Crystal, Symmetry, System, measured, Functional, Mean atomic volume [Å^3/atom]
LiNbO3-type manganese metastannate, -, -4.5% biaxial strain in the (0001) plane, unstrained MnSnO3 (R-3): volume 12.02 Å³/atom (diffraction), rigid-ion Morse (force field), 11.2
monoclinic GeSiO4, C2, at 3 GPa, -, rigid-ion Morse (force field), 15.0
monoclinic W2Mo2Se7Te, Pm, +0.75% biaxial strain in the (100) plane, -, rev-vdW-DF2, 21.5
TaNbCo4, R-3m, -, -, PET-OMat-S (machine-learned potential), 12.6
trigonal AlB3N2P2, P3m1, at 1.5 GPa, -, PBE+D3(BJ), 9.6
monoclinic Ca4SnPbO8, P2/m, -1% biaxial strain in the (100) plane, -, PBE, 13.7
hexagonal TiNbAlC, P-6m2, +0.5% biaxial strain in the (0001) plane, -, PBEsol, 14.0
orthorhombic AlB3N4, Imm2, -, -, r2SCAN+D3(BJ), 10.1
monoclinic SrGa2As2, P21/c, -3% biaxial strain in the (001) plane, -, PBEsol, 22.8
trigonal Si2GeSn, P3m1, -2.25% uniaxial strain along [1-100], -, GFN1-xTB (tight binding), 24.3
monoclinic In4Ga2P3Sb3, Cm, +1.6% biaxial strain in the (001) plane, -, LDA, 27.7
tetragonal SrCaTi2O6, I-42m, -, -, r2SCAN+D3(BJ)-ATM, 11.5